Simulation summary

GaAlO3 (R3c, no. 161)
functional: HSE06@PBE
calculated band gap: 5.67 eV
observed: GaAlO3 (alloy, R-3c): band gap 6.45 eV (film, XPS energy-loss onset)

Au2S3 (Fdd2, no. 43), (010) slab, 10.6-Å-thick slab
functional: WC
ionisation energy: 5.20 eV

Zr4Te3SSe4, sheet
functional: hybrid DFT (HSE06)
remark: doubtful: the step to a band edge, which was taken from another method's bands, may not hold here
ionisation energy: 5.30 eV

Ge4SeS3 (R3m, no. 160)
functional: rVV10
elastic stiffness coefficient c33: 37.85 GPa
elastic stiffness coefficient c44: 30.23 GPa
highest Gamma-point phonon wavenumber of the calculated cell: 217.9 cm^-1
mixing energy relative to GeS and GeSe in the R3m structure: 5.839 meV per atom
VRH Poisson's ratio: 0.263
polycrystalline longitudinal elastic wave velocity v_l: 4.047 km s⁻¹

Cu
functional: DFT-PBEsol
near-Fermi-level density of states (DOS, window half-width ≈ 0.4 eV): 0.326 states/eV per atom

BaSrTi2O6 (I4mm)
functional: DFT-PBEsol
average volume per atom: 12.3 A^3/atom

YCu (Pm-3m)
functional: DFT-PBE
near-Fermi-level density of states (DOS, window half-width ≈ 0.2 eV): 0.587 states/eV per atom
Fermi velocity averaged over the Fermi surface: 5.823 10⁵ m/s

Mo, (110) slab, 6.7-Å-thick slab
functional: DFT (r2SCAN)
work function φ: 4.70 eV
observed: work function 4.95 eV ((110) face)

B2 CoAl (Pm-3m), neutral Co vacancy, 32-atom cell
functional: DFT (r2SCAN)
mean radial displacement of the defect's first coordination shell (positive outward): -0.064 angstrom
largest atomic shift in the host crystal: 0.064 angstrom

TiTaSi4 (Amm2, no. 38), neutral missing Ti atom (v_Ti), 30 atoms per supercell, pure elements as reference
functional: PET-MAD-S 1.6 (machine-learned potential)
formation enthalpy: 2.92 eV

ZrTaSi4 (F222, no. 22), (110) slab, 4.3-Å-thick slab
functional: PET-OMat-S (machine-learned potential)
specific surface energy: 1.57 J/m^2

BaGaSn4 (P3m1, no. 156)
functional: SevenNet-0 (machine-learned potential)
highest Gamma-point phonon wavenumber of the calculated cell: 102.4 cm^-1
mixing energy relative to BaSn5 and BaGa5 in the P6/mmm structure: 11.10 meV per atom